Calculated properties

Task: estimate the r²SCAN+rVV10 result for PbHfS₃ [Pnma].
Answer: atomic volume 22.8 Å³ per atom
In experiments on PbHfS3 (Pnma), the volume is 23.40 Å³/atom (diffraction).

Q: What does HSE06 give for LuAgSi₂O₆ [C2/c]?
A: The calculated band gap is 4.39 eV.

Q: What does r2SCAN give for BaAl2HfO6 [C2]?
A: The heat of formation is -3.45 eV atom⁻¹.

Q: What does r²SCAN+rVV10 give for a (0001) slab of CsTaWN₄ [R-3m]?
A: The semilocal IP is 3.59 eV and the electron affinity χ from a semilocal functional is 1.33 eV.

Task: estimate the r2SCAN result for a (110) slab of Ca₃Cd(O₂)₄ [P2] (remark: may be polar).
Answer: surface energy σ 1.10 J/m2

Q: What does r²SCAN+U give for CuNbO₃ [R3c]?
A: The atomic volume is 11.2 Å³ per atom.
Measurements on CuNbO3 (C2/m) find a volume of 13.54 Å³/atom (diffraction).

Task: estimate the r2SCAN result for Sc₂Mo₃O₁₂ [P-42₁m].
Answer: crystal density 3.70 g/cm^3, energy above the convex hull of competing phases 53 meV/atom and cohesive energy of the solid 6.09 eV atom⁻¹

Task: estimate the r²SCAN+rVV10 result for Ba4LaAsS4 [I4/m].
Answer: crystal density 4.63 g/cm^3, energy above the convex hull of competing phases 53 meV/atom and cohesive energy of the solid 5.12 eV atom⁻¹